## Mg2ZnCdHg2Te6 [Pmm2], 1/1 SL
DFT (PBEsol) results
average electron effective mass: 0.06 m₀

## alpha-Cr
DFT-LDA results
calculated band gap: 0.00 eV
observed: band gap = 0 eV (bcc, a metal, no gap)

## millerite-type NiSe
PET-OMat-S (machine-learned potential) results
volume: 16.1 Å3/atom
observed: NiSe (P63/mmc): volume = 15.51 Å³/atom (diffraction)

## InS, 2D form, bilayer, 180° twist, S on top of S
PBE+D3(BJ) results
binding energy per unit area between the two layers: 0.180 J m⁻²

## Li2CuHgSb2 [P3m1], 4/4 SL
PBE+D3(BJ) results
volume: 20.6 Å3/atom

## Mg2SnGeO6 [Cm], 1/1 SL
DFT (PBEsol) results
mass density: 4.717 g/cm³
nearest-neighbor distance averaged over all atoms: 1.872 Å
lattice constant a: 12.80 Å
unit-cell edge length b: 3.148 Å
lattice parameter c: 5.994 Å
conventional unit cell angle β: 101.8 degrees

## NbVO4 [Cmmm], 1/1 SL
SCAN results
density of states N(E) averaged over approximately E_F ± 0.4 eV: 0.300 states/eV per atom
spin polarization near E_F: 76.37 %
maximum atom-resolved spin moment: 1.605 μB

## Ga2AlInO6 [Pm], 2/2 SL
SevenNet-l3i5 (machine-learned potential) results
bulk modulus B_0: 142 GPa

## K4BrClI2 [Cm], 1/1 SL
DFT-LDA results
average electron effective mass: 0.34 m₀

## orthorhombic SiS2 [Ibam]
DFT (r2SCAN) results
reciprocal of the direction-averaged inverse hole effective mass: 1.447 m₀

## TaInSeS [Pmm2], 1/1 SL
revPBE results
density of states N(E) averaged over approximately E_F ± 0.4 eV: 0.422 states/eV per atom

## SbAsS2I2 [P21/m], 2/2 SL
DFT-LDA results
reciprocal of the direction-averaged inverse hole effective mass: 0.529 m₀